Compound & Space group & Case & Functional & Remark & Result & measured \\
\hline
Pd2GeSi & Pmc21 & (010) surface, 6.3 Å film & DFT-PBE & doubtful & density of states within about 0.2 eV of the Fermi level 0.329 states/eV per atom & - \\
LiMoC2 & R-3m & Ti substituting for Mo, 1 in 7 & DFT-r2SCAN & doubtful: the cells may differ in a second way, such as a distortion that only some of them made, so their differences needn't come from the stated change & lattice constant a 3.107 Å; lattice constant c 15.33 Å; mean distance from the doped site to its 6 nearest neighbours 2.129 Å; change in volume per atom 1.075 % & - \\
Ca$_{2}$ZnSn (0 1 0) & Amm2 & 8.7 Å film & DFT-PBE & - & surface energy 0.7 J/m² & - \\
CsRbH2 & P4/mmm & - & r2SCAN+D3(BJ) & - & volume 29 Å³ per atom & - \\
ordered Mg$_{0.5}$Zn$_{0.5}$Te & P3m1 & - & PET-MAD-S 1.6 (machine-learned potential) & - & volume 31 Å³ per atom & - \\
MgZnCl4 & C2/m & In substituting for Mg, under +1.6% of biaxial strain in the (100) plane ({0001} on the underlying hexagonal axes), 1 in 6 & vdW-DF-C09 & - & net spin moment of the cell 1 μB; largest spin moment on one atom 0.443 μB & - \\
A-type Y2O3 & P-3m1 & - & r2SCAN+D3(BJ)-ATM & - & volume 13 Å³ per atom & Y2O3 (Ia-3): volume 14.89 Å³/atom (diffraction) \\
EuB$_{6}$ & Pm-3m & neutral B vacancy (V$_\text{B}$), 28-atom cell & DFT-PBEsol & doubtful & density of states within about 0.4 eV of the Fermi level 0.486 states/eV per atom; spin polarisation near the Fermi level 71.63 % & - \\